SCAN+rVV10 run on Pb5GeTe6 (C2/m) (remark: doubtful) finished: electron effective mass m* = 0.13 m_0
r2SCAN run on TaN (I41md), +2.4% biaxial strain in the (001) plane, other dimensions held finished: strain energy = 34.16 meV per atom, mean in-plane normal stress in the tension-positive convention = 20.05 GPa
HSE06 run on Mg4Cd3O7 (I4/mmm), on the lattice of Mg4Zn3O7 finished: calculated minimum direct energy gap = 3.246 eV
HSE06 run on tetragonal Fr2MnI2Cl4 (I4/mmm), +1% equibiaxial strain in (001), other strain components zero finished: calculated band gap = 1.09 eV
CHGNet 0.3.0+D3(BJ) (machine-learned potential) run on 4H-SnS2 (P63mc) finished: volume = 22.5 Å^3/atom
r²SCAN+D4 run on monoclinic AgZnInS3 (Cm) finished: calculated minimum direct energy gap = 0.893 eV
DD-PBE0 run on SnMgSe2 (P63mc), +0.8% uniaxial strain along [1-100] finished: calculated band gap = 1.57 eV
PBEsol run on 2H-YCuO2 (P63/mmc), +1.6% uniaxial strain along [0001], other dimensions held (remark: without LO-TO splitting) finished: highest optical phonon frequency at Γ = 701 cm⁻¹
PBEsol run on rhombohedral CdZn4S3Te2 (R3m), (11-20) in-plane biaxial strain of +0.75% (remark: without LO-TO splitting) finished: highest optical phonon frequency at Γ = 325 cm⁻¹
optB88-vdW run on cubic InN, (001) in-plane biaxial strain of +1.6% finished: volume = 16.2 Å^3/atom [measured: unstrained InN (P63mc): volume 15.39 Å³/atom (diffraction)]
BEEF-vdW run on tetragonal HfNbCN (P4/mmm) finished: lowest zone-center optical phonon frequency (negative if imaginary) = 165.2 cm⁻¹
PBEsol run on tetragonal V2Ni4Al3Ga3 (I4/mmm) finished: lowest zone-center optical phonon frequency (negative if imaginary) = 116.6 cm⁻¹
PET-OMat-S+D3(BJ) (machine-learned potential) run on KBaSb (F-43m) finished: compression modulus = 18 GPa
PBEsol run on B2 VRu (Pm-3m), +3% biaxial strain in the (110) plane, other dimensions held finished: electronic density of states near the Fermi level (within about 0.2 eV) = 1.807 states/eV per atom, average Fermi velocity = 2.712 10⁵ m/s, strain energy = 41.95 meV per atom, mean in-plane normal stress in the tension-positive convention = 15.68 GPa
LDA run on RbKZn2Sb2 (P-3m1) finished: ΔHf = -0.32 eV atom⁻¹
LDA run on tetragonal CdSiN2 (I-42d) (remark: without LO-TO splitting) finished: highest optical phonon frequency at Γ = 910 cm⁻¹
HSE06 run on MgRh2In (Fm-3m) finished: lowest zone-center optical phonon frequency (negative if imaginary) = 175.2 cm⁻¹
HSE06+D3(BJ) run on monoclinic HfV2S2Se3Te (Cm) finished: ΔHf = -1.00 eV atom⁻¹
LDA run on tetragonal Rh2ZnIn (P4/mmm) finished: ΔHf = -0.44 eV atom⁻¹
r²SCAN+rVV10 run on cubic PdSn2 (Fm-3m) finished: calculated band gap = 0.00 eV [measured: PdSn2 (I41/acd): band gap 0 eV (a metal, no gap)]
r2SCAN run on trigonal Lu3Ag2Al (P-3m1) finished: ρλ product along [001] = 17.37 10⁻¹⁶ Ω m²
r2SCAN run on monoclinic NiPt4 (C2/m) finished: electronic density of states near the Fermi level (within about 0.4 eV) = 0.984 states/eV per atom, spin polarisation of the electronic states near the Fermi level = -5.37 %, highest phonon frequency at q = 0 for the cell used in the calculation = 257.8 cm⁻¹, maximum site-projected spin moment = 1.110 μ_B
PET-OMat-S (machine-learned potential) run on Ruddlesden-Popper Sr2TiO4 (I4/mmm), shear strain of +2.25% between the [001] and [110] directions finished: κl,avg (300 K) = 4.353 W/m-K, κph(300 K) perpendicular to the c axis = 5.034 W/m-K, lattice thermal conductivity κL along c at 300 K = 2.993 W/m-K, average κL at 300 K (isotopically pure) = 4.363 W/m-K [measured: Sr2TiO4 (I4/mmm): thermal conductivity 2.9 W/(m K) (film, 200 nm, along c, 295 K, time-domain thermoreflectance)]
LDA run on Co3In2B2 (Cmmm) (remark: doubtful: it includes the strain energy of another functional's geometry) finished: ΔHf = -0.10 eV atom⁻¹